| crystal | space group | system | measured | theory | remark | theoretical bandgap energy [eV] |
|---|---|---|---|---|---|---|
| HfTi3C4 | Cmce | - | - | GGA-PBEsol | - | 0.00 |
| Be2Si2AsP3 | Pm | - | - | HSE | - | 0.63 |
| 1T-PdS2 | P-3m1 | - | PdS2 (Pbca): band gap 0.7 eV | vdW-DF3-opt1 | - | 0.00 |
| TiVCrMn | P4mm | (110) surface, 8.2 Å film | - | HSE12s | - | 0.00 |
| Y2AuCuSi2 | P-6m2 | (11-20) surface plane, thickness t = 6.3 Å | - | GGA-PBEsol | - | 0.00 |
| Rb2Pd3S4 | Fddd | (010) surface plane, thickness t = 8.0 Å | - | HSE03 | - | 0.00 |
| LaRhP | I41md | (110) surface, 7.2 Å film | bulk LaRhP (I41md): band gap 0 eV (a metal, no gap) | HSEsol+SOC | - | 0.00 |
| WMoRu6 | P-3m1 | (10-10) surface, 9.4 Å film | - | GGA-PBEsol | - | 0.00 |
| Ir3Si2 | P-3m1 | (11-20) surface plane, thickness t = 4.0 Å | - | HSE | - | 0.00 |
| Ag3InGa3 | P6_3/mmc | - | - | GGA-PBEsol | - | 0.00 |
| TaCo2Al5 | P2/m | - | - | HSE | - | 0.00 |
| EuCrO3 | - | (001)-oriented slab, ~8 Å thick | - | HSE | not the ground state; doubtful | 0.92 |